Task: estimate the r2SCAN result for a (221)-oriented HfSnTi2 surface (Cmcm, orthorhombic).
Answer: vacuum work function 4.04 eV

Q: What does r2SCAN with independent particles and HSE06's gap, at 589 nm give for CaY2Ge4O12 (Cmme)?
A: The birefringence at 589 nm (if below the direct band gap) is 0.019 and the index of refraction at λ = 589 nm (if hν is below the direct bandgap) is 1.79.

Q: What does r2SCAN+rVV10 give for IrLa4Se3 (Cmmm, orthorhombic)?
A: The E_f is -1.88 eV per atom.

Task: estimate the r2SCAN result for As3Ge3Rb (Pnma, orthorhombic).
Answer: magnetic moment per atom 0.00 μB/atom

Q: What does r2SCAN give for Ag2La2Pd15 (R-3m, rhombohedral)?
A: The calculated energy band gap is 0.00 eV.

Task: estimate the HSE06 result for Ca2GeSiN4 (Pc).
Answer: calculated energy band gap 4.11 eV

Q: What does a calculation of effective masses (r2SCAN on HSE06's structure, without spin-orbit coupling) give for O8SiZr3 (I-42m, tetragonal)?
A: The splitting between the top two valence bands at the VBM is 0.00 eV.

Task: estimate the r2SCAN result for a (20-25)-oriented ilmenite-type CuO3V surface (R-3, rhombohedral).
Answer: E_surf 0.61 J m-2

Task: estimate the HSE06 result for O4SbTb (P-1, triclinic).
Answer: density ρ 7.60 g/cm^3 and energy above the convex hull of competing phases -72 meV/atom

Q: What does r2SCAN give for CePtSi2 (Cmcm, orthorhombic)?
A: The volume per atom is 19.0 Å³ per atom.
In experiments on CePtSi2 (Cmcm), the volume is 18.99 Å³/atom (diffraction).

Task: estimate the DD-RSH-CAM with spin-orbit coupling result for ZnSnAsP (I212121).
Answer: calculated difference between the lowest direct and fundamental band gaps (E_dir − Eg) in DD-RSH-CAM 0.00 eV

Q: What does r2SCAN give for Ni5Sc6 (Immm, orthorhombic)?
A: The E_f is -0.40 eV per atom.

Q: What does r2SCAN give for Al2GeMgN4 (Pmn21, orthorhombic) (temperature: 300)?
A: The lattice thermal conductivity along [001] at room temperature obtained by solving the BTE with r2SCAN force constants is 90.00 W/(m·K) and the relative increase in r²SCAN κ_lat at room temperature on removing phonon-isotope scattering is 9.91 %.

Task: estimate the r2SCAN result for In3N2Y7 (I4/mmm, tetragonal).
Answer: density ρ 5.69 g/cm^3, energy above the convex hull of competing phases 35 meV/atom, cohesion energy 4.85 eV per atom and electronic DOS g(EF) 0.18 per eV per atom

Task: estimate the r2SCAN result for NSi3Ta5 (P63/mcm, hexagonal).
Answer: charge-current spin polarization Pj (majority spin positive) 0.00 %, smallest principal plasma frequency 3.27 eV, ħω_p (largest principal component) 4.59 eV, ρ0λ 18.2 10⁻¹⁶ Ω m², resistivity times electron mean free path along the axis where the product is smallest 12.0 10⁻¹⁶ Ω m² and ρλ figure of merit along the least favorable axis 24.6 10⁻¹⁶ Ω m²

Q: What does r2SCAN with the gap of HSE06, with independent particles give for NiSb2O6 (P42/mnm)?
A: The k_film(248 nm) is 0.35 and the thin-film refractive index (n) at λ = 248 nm is 2.38.